Computed values

crystal  space group  case  functional  remark  result  experiment
inverse spinel Cd2SnO4  Imma  -  r²SCAN+D3(BJ)-ATM  -  average volume per atom 13.9 Å³ per atom  Cd2SnO4 (Pbam): volume 12.51 Å³/atom (diffraction)
Ti₂PtAg  P4/mmm  -  DFT-PBEsol  without LO-TO splitting  highest optical phonon frequency at Γ 282 1/cm  -
PSeCl  R3m  -  rev-vdW-DF2  -  second-order elastic constant C13 12.04 GPa; second-order elastic constant C33 39.49 GPa; second-order elastic constant C44 8.04 GPa; isotropic Poisson ratio (VRH) 0.276  -
CdHg₅Se₂Te₄  Cm  under an applied pressure of 3 GPa  DFT (r2SCAN)  without LO-TO splitting  highest optical phonon frequency at Γ 182 1/cm  -
ZrAuCu₄  F-43m  +1.6% biaxial strain parallel to (111), zero out-of-plane strain  DFT-PBEsol  without LO-TO splitting  highest optical phonon frequency at Γ 317 1/cm  -
Cd₅HgSSe₅  R3  -  r²SCAN+SOC  doubtful: it includes the strain energy of another functional's geometry  enthalpy of formation -0.69 eV atom⁻¹  -
Sn₂Cd₄SeTe₅  P3m1  -  HISS  -  calculated band gap 0.00 eV  -
Mg₂Cd₂SSe₃  P3m1  (11-20) in-plane biaxial strain of -1%  DFT (r2SCAN)  -  cell length a 4.217 angstrom; cell length c 13.59 angstrom; density ρ 4.260 g/cm³; mean NN distance 2.548 angstrom; smallest first-neighbour distance of cadmium 2.559 angstrom; longest Cd–neighbour distance in the first coordination sphere 2.651 angstrom  -
Y₄AsSbBi₂  P2/m  -  hybrid DFT (HSE06)  -  average volume per atom 29.1 Å³ per atom  -
TaAl₂  P4/mmm  -  DFT (LDA)  -  density of states within about 0.4 eV of the Fermi energy 0.659 states/eV per atom  -
Li₂Ga₂SeTe₃  C2  -  DFT (r2SCAN)  -  enthalpy of formation -0.82 eV atom⁻¹  -
AgGeBi  P3m1  -  hybrid DFT (HSE06)  doubtful  calculated band gap 0.00 eV  -
ordered Sn₀.₃₇₅Si₀.₆₂₅  R3m  -  hybrid DFT (HSE06)  -  enthalpy of formation 0.16 eV atom⁻¹  -
MgGa₂  P6/mmm  -  PBEsol+SOC  -  calculated band gap 0.00 eV  -
SnBrI₃  P2₁  under an applied pressure of 2 GPa  CAM-B3LYP  -  calculated lowest direct band-gap energy E_dir 4.746 eV  -
TaRhNi2  I-4m2  -  DFT-PBEsol  -  bulk resistivity at room temperature 19.6 micro-ohm cm  -